With r²SCAN, we obtain for Ta3Nb4Mo4 (space group C2/m) an unscreened free-carrier plasma energy ħω_p of 6.13 eV, a smallest eigenvalue of the unscreened plasma frequency tensor of 5.65 eV, a lowest plasmon energy ħω_pl of 10.68 eV, a plasmonic quality factor −ε_1/ε_2 at 633 nm of 0.20, a fraction of incident sunlight absorbed by an opaque specimen of 32 % and a visible light transmittance of a 10 nm film of 17 %.
Calculations on Au5Ga2Al2 (space group P-1) with r²SCAN yield an unscreened free-carrier plasma energy ħω_p of 5.71 eV, a smallest eigenvalue of the unscreened plasma frequency tensor of 5.19 eV, a lowest plasmon energy ħω_pl of 12.56 eV, a plasmonic quality factor −ε_1/ε_2 at 633 nm of 0.47, a fraction of incident sunlight absorbed by an opaque specimen of 29 % and a visible light transmittance of a 10 nm film of 18 %.
With r²SCAN, we obtain for NiPdAs (space group #189) an average partial charge on nickel by Bader partitioning of 0.17 e, an average partial charge on palladium by Bader partitioning of -0.03 e and an average partial charge on arsenic by Bader partitioning of -0.14 e.
In experiments on NbS2 (3-layer polytype, R3m), the bulk modulus is 57 GPa (powder X-ray diffraction in a diamond anvil cell to 14 GPa). With r²SCAN+rVV10, we obtain for NbS2 (space group #160) a compression modulus of 49 GPa.
With r²SCAN+rVV10, we obtain for ZrTaTe4 (space group #12) an electron occupation of the 5p subshell per tellurium atom of 4.3 and an occupied Te 5p band center relative to the Fermi level of -3.13 eV.
Calculations on layered perovskite K2MgF4 with r²SCAN yield an abs(C_Q) for Mg of 1.11 MHz and a highest nuclear quadrupole resonance frequency of magnesium of 0.333 MHz.
Calculations on Cs2RhBr6 (space group #225) with r²SCAN+rVV10 yield an average partial charge on cesium by Bader partitioning of 0.84 e, an average partial charge on rhodium by Bader partitioning of 0.85 e and an average partial charge on bromine by Bader partitioning of -0.42 e.
With r²SCAN, we obtain for Na5PoO6 (space group C2/m) a saturation magnetization of 0.075 T and a spin polarization P at the Fermi energy of -99 %.
Calculations on La4SnBiTe2 (space group #10) with r²SCAN+rVV10 yield an atomic volume of 35.1 A^3/atom.
Calculations on La3RuPd2 (space group #123) with r²SCAN yield a closest La–Ru contact distance of 3.08 Å and a closest La–Pd contact distance of 3.13 Å.
With r²SCAN, we obtain for CuZnPu2O8 (space group Cmmm) a net magnetization of 0.25 μB/atom.
With r²SCAN+rVV10, we obtain for LaTeS (space group #129) an EFG V_zz (S) of -3.84 ×10²¹ V/m², an asymmetry parameter η of the S EFG tensor of 0.00, an abs(C_Q) for S of 6.45 MHz and a highest nuclear quadrupole resonance frequency of sulfur of 3.22 MHz.